At the DFT (PBEsol) level, AgC2N3 (space group Pnma) (at 6 GPa) shows a harmonic mean of the directional hole effective masses of 1.619 m_e. At the DFT (PBEsol) level, Rh4Sb4SeS3 (space group R3) (-1.5% biaxial strain in the (0001) plane) shows an average electron effective mass of 1.88 m_e. At the DFT (PBEsol) level, ordered In0.25Al0.75P0.25As0.75 (space group Pmm2) shows an isotropic aggregate V_S of 3.031 km s⁻¹ and a θ_D from elastic constants of 351.2 K. At the ωB97X level, Ag2CuPO4 (space group P1) (ε_[001] = -1.6%, uniaxial) shows a computed band gap E_g of 6.67 eV. According to r2SCAN meta-GGA, Mn2Pd3Al (space group P4mm) (ferromagnetic configuration) has a DOS within ~0.4 eV of E_F of 0.433 states/eV per atom, a spin polarisation of the electronic states near the Fermi level of -30.62 % and a maximum spin magnetic moment on a single atom of 4.030 Bohr magnetons. At the HSE06 hybrid DFT level, CaNiSi2 (space group P6_3/mmc) shows a volume of 17.3 Å^3/atom. At the HSE06 hybrid DFT level, NaVO2 (space group P2/c) shows a maximum spin magnetic moment on a single atom of 1.800 Bohr magnetons. Experiment gives NaVO2 (C2/m) an ordered moment of 0.98 μB (powder, for V). According to HSEsol, ordered MgTiIrIn0.5Al0.5 (space group P-4m2) (-1% (001) biaxial strain) has a computed direct gap E_g,dir of 1.499 eV and a median photon energy hν for optical transitions of 3.203 eV. At the B3LYP level, Li2CdSiTe4 (space group I-42m) shows a computed band gap E_g of 2.44 eV. According to PET-OMat-S (machine-learned potential), ordered Hf1.5Ti1.5Ni2Zn (space group I4mm) (I4mm atomic arrangement with 78% mixed pairs) has a lowest optical-branch frequency at the BZ center (negative for an imaginary mode) of -57.79 cm⁻¹. At the r2SCAN meta-GGA level, Ni3Cu5 (space group P4mm) (-1% uniaxial strain along [110]) shows a mean lateral strain ε_lat of 0.345 %. At the HSE06 hybrid DFT level, LiGeBiS3 (space group P3m1) shows a computed direct gap E_g,dir of 1.643 eV, a G_VRH of 13.91 GPa, a VRH-averaged elastic modulus E of 37.80 GPa, an elastic tensor component C11 of 95.72 GPa, an elastic tensor component C12 of 36.15 GPa and an elastic tensor component C13 of 23.21 GPa. At the MS2 level, a sheet of ZnI2 shows an electron affinity (EA) of 4.01 eV. According to rev-vdW-DF2+U, ordered CoPTe0.625Se0.375 (space group P1) has a computed band gap E_g of 0.36 eV. At the HISS level, TiTa2NbS8 (space group P2/m) (shear strain of +5.4% between the [100] and [001] directions) shows a DOS within ~0.4 eV of E_F of 0.362 states/eV per atom. At the EV93 level, CdAl2O4 (space group R3m) shows a mean high-frequency relative permittivity of 3.532, an isotropically averaged refractive index n(λ → ∞) of 1.879 and an optical birefringence (extraordinary minus ordinary) of 0.032. According to r²SCAN+D3(BJ), Hf2TiTe6 (space group C2/m) (-1% (100) biaxial strain) has a lattice parameter a of 17.97 Å, a length of lattice vector b of 3.859 Å, a c lattice constant of 8.195 Å, a crystal density of 7.180 g/cm³, a mean nearest-neighbour distance of 2.821 Å and a min. Ti–1NN distance of 2.790 Å. According to DFT (PBEsol), MgHfPtZn (space group P-42m) has a formation energy per atom of -0.60 eV per atom. At the r²SCAN+D3(BJ) level, C4H8N2O2Se (space group P-1) (ε_[010] = +3%, uniaxial) (remark: doubtful) shows an average electron effective mass of 3.80 m_e. At the DFT (PBEsol) level, VSe (space group P6_3/mmc) ((0001) in-plane biaxial strain of +2%, no out-of-plane cell relaxation) (remark: not the ground state) shows a DOS within ~0.2 eV of E_F of 0.845 states/eV per atom, an average Fermi velocity of 2.235 10⁵ m/s, a spin polarisation of the electronic states near the Fermi level of 53.30 %, a maximum spin magnetic moment on a single atom of 1.951 Bohr magnetons, an E_strain of 6.575 meV/atom and an average in-plane stress (σ_xx + σ_yy)/2 (tensile > 0) of 3.433 GPa. According to PBEsol+DMFT, Ta3Nb2Pt (space group Cmmm) has a largest lasting magnetic moment of any d shell in the paramagnetic regime of 0.095 Bohr magnetons, a largest instantaneous d-electron local moment of 1.709 Bohr magnetons and a quasi-particle mass in units of the bare band mass of 1.041. According to revTPSS, Ca2SiSe4 (space group P2_1/m) has an average electron effective mass of 0.59 m_e. At the SevenNet-l3i5+D3(BJ) (machine-learned potential) level, InGaO3 (space group Cmc2_1) (+1% (010) biaxial strain) shows a volume of 12.9 Å^3/atom. In experiments on unstrained InGaO3 (P63/mmc), the volume is 11.42 Å³/atom (diffraction). According to HSE06 hybrid DFT, TiV2C2 (space group Immm) has a volume of 10.8 Å^3/atom.